First-principles data

formula & space group & system & functional & remark & result & measured \\
\hline
β-silver aluminium oxide & - & - & GGA-PBEsol & - & computed maximum gap around the Fermi energy 0.756 eV; computed energy gap between occupied and unoccupied states 0.756 eV & band gap 2.95 eV (powder) \\
Co1 Pt1 Zn2 & #225 & (110) facet, 6.2 Å slab & GGA-PBEsol & - & total magnetic moment per atom 0.26 μ_B/atom & - \\
Nb2W3Mo6 & C2/m & (100) surface, 14.2 Å film & PET-OMAD-S (machine-learned potential) & - & surface energy per unit area 3.22 J/m2 & - \\
As2 Ba1 Fe1 Mn1 & #119 & (100) facet, 3.9 Å slab & GGA-PBEsol & - & total magnetic moment per atom 1.06 μ_B/atom & - \\
Ag2 Au1 In1 & #119 & (100) facet, 8.3 Å slab & HISS & doubtful & DOS near EF (about ±0.2 eV) 0.262 states/eV per atom & - \\
Mo1 N5 Ta1 W3 & #156 & neutral oxygen in an interstitial position (Oᵢ), relative to the pure elements, supercell of 40 atoms & TM & doubtful: it includes the strain energy of another functional's geometry & formation enthalpy 4.02 eV & - \\
Y5RhPd4 & P4/mmm & - & HSE & - & computed band gap 0.00 eV & - \\
Mg8SiGe3 & Pm-3m & neutral Ge vacancy, 24-atom cell & LDA & - & maximum local spin moment 0.000 μB & - \\
Cl6 Ge1 Sc1 Tl1 & - & (112̄0) surface slab, roughly 10 angstroms thick, using the ordered phase's crystallographic axes, outermost chlorine atoms replaced by bromine & HSE & - & valence band maximum below the vacuum level 7.17 eV & - \\
Heusler ZrNi₂Ga & #225 & - & r²SCAN & - & cell length a 6.063 Å; crystal density 8.296 g/cm^3; average nearest-neighbor distance 2.625 Å; smallest interatomic separation 2.625 Å & a = 6.098 Å (cubic L2_1 Heusler, powder X-ray diffraction) \\
TaPt3S4Se4 & P3m1 & Br substituting for S (site 4 of 4), 1 in 12 & optB88-vdW & - & DOS near EF (about ±0.4 eV) 0.213 states/eV per atom & - \\
Li1 O2 Rb1 Zn1 & #119 & (100) facet, 5.2 Å slab & GGA-PBEsol & - & valence band maximum below the vacuum level 3.62 eV & - \\
WFe2Ni & P4/mmm & Co substituting for Fe, 1 in 16 & r²SCAN & doubtful & DOS near EF (about ±0.4 eV) 0.646 states/eV per atom; spin polarisation in the vicinity of the Fermi level -15.57 %; net magnetic moment of the simulation cell (spin only) 14.92 μB; maximum local spin moment 1.942 μB & - \\
I5 In1 Tl4 & #71 & (010) facet, 3.4 Å slab & r2SCAN+rVV10 & - & electron affinity 2.49 eV & - \\
Cd2 Mg1 Te7 Zn4 & #160 & - & HSE & - & computed maximum gap around the Fermi energy 1.744 eV; computed energy gap between occupied and unoccupied states 1.744 eV & - \\
Br2 Ca3 Cu2 O4 & #139 & neutral calcium self-interstitial (Caᵢ), relative to the pure elements, supercell of 33 atoms & LDA & doubtful: it includes the strain energy of another functional's geometry & formation enthalpy -0.89 eV & - \\